First-principles data

HfWZr2C4 (Pmmm), on the lattice of HfWTi2C4 by PBEsol → total EPC strength λ 0.604, electronic mean free path ℓ at 300 K 6.376 nm
SrAu2 (Fd-3m, cubic), lattice fixed to that of SrPd2 by PBEsol → total EPC strength λ 0.329, electronic mean free path ℓ at 300 K 8.081 nm
BaCa (Pmmn, orthorhombic), lattice fixed to that of BaSr by r2SCAN (remark: doubtful) → total EPC strength λ 0.248, electronic mean free path ℓ at 300 K 5.760 nm
ZrNi4In (F-43m, cubic) by r2SCAN → total EPC strength λ 0.427, electronic mean free path ℓ at 300 K 4.044 nm
rock-salt NbC by PBEsol → total EPC strength λ 0.806, electronic mean free path ℓ at 300 K 4.087 nm [observed: electron–phonon coupling constant = 0.6 (rock salt, powder, by McMillan's formula, specific heat and Tc with McMillan formula)]
rock-salt TiN, +3.6% shear, axes [001] and [110] by r2SCAN → total EPC strength λ 0.753, electronic mean free path ℓ at 300 K 3.779 nm
AgZrZnSn (Pmmm, orthorhombic), lattice fixed to that of MgZrZnSn by PBEsol → total EPC strength λ 0.290, electronic mean free path ℓ at 300 K 10.18 nm
Ca2IrPtN2 (Pmmm, orthorhombic) by PBEsol (remark: doubtful) → total EPC strength λ 0.147, electronic mean free path ℓ at 300 K 26.98 nm